## NiWO4 (P21/c)
HSE06 results
maximum local spin moment: 1.720 μB
experiment: NiWO4 (P2/c): ordered moment 2.25 μB (single crystal, for Ni, single-crystal neutron diffraction)

## Ruddlesden-Popper Ba₂ZrO₄ (I4/mmm), palladium substitutional on zirconium, 1-in-5 replacement
r2SCAN results
cell parameter a: 4.154 Å
lattice parameter c: 13.46 Å
mean distance between the dopant and its 6 nearest neighbours: 2.038 Å
per-atom volume change ΔV/V_0: -2.103 %

## BaAu₃Si (I4mm), neutral interstitial barium, 25-site supercell
r2SCAN results
near-Fermi-level density of states (DOS, window half-width ≈ 0.4 eV): 0.358 states/eV per atom

## TiTaCu (P4/nmm), (100) surface plane, 4.8 Å thin film
r2SCAN+D3(BJ) results
work function Φ: 3.65 eV

## ScTl2BiS4 (P2/m)
optB88-vdW results
theoretical largest eigenvalue gap in the neighborhood of the Fermi level: 0.653 eV
theoretical HOMO-LUMO energy gap ΔE_HL: 0.653 eV

## TiCo8 (I4/mmm), neutral Co vacancy (next to 11 Co and 1 Ti), 27-atom cell
PBEsol results
remark: doubtful
near-Fermi-level density of states (DOS, window half-width ≈ 0.4 eV): 1.166 states/eV per atom
spin polarization near the Fermi level: -55.50 %
net spin magnetic moment per cell: 30.72 μB
maximum local spin moment: 1.553 μB

## SnGeSeTe (R3m), (010) surface plane, 6.3 Å thin film
HISS results
theoretical min. direct gap: 0.879 eV

## Ni₂In₃ (P3̄m1), (112̄0) surface plane, 6.5 Å thin film
AM05 results
work function Φ: 4.14 eV

## SiTe (R3̄m), sheet, 3 monolayers
HISS results
work function Φ: 3.82 eV

## BaCaMg (I4mm), silver substitutional on magnesium, 1-in-9 replacement
r2SCAN results
substitution energy E_sub: -0.30 eV

## 1T-HfSe2 (P-3m1), La substituting for Hf, 1 in 9
LDA results
remark: doubtful: it includes the strain energy of another functional's geometry
substitution energy E_sub: 0.44 eV

## Zr₂Ti₅NiSi₈ (Pm), neutral titanium-on-silicon antisite defect (site 8 of 8), 32-site supercell
r2SCAN results
near-Fermi-level density of states (DOS, window half-width ≈ 0.4 eV): 0.575 states/eV per atom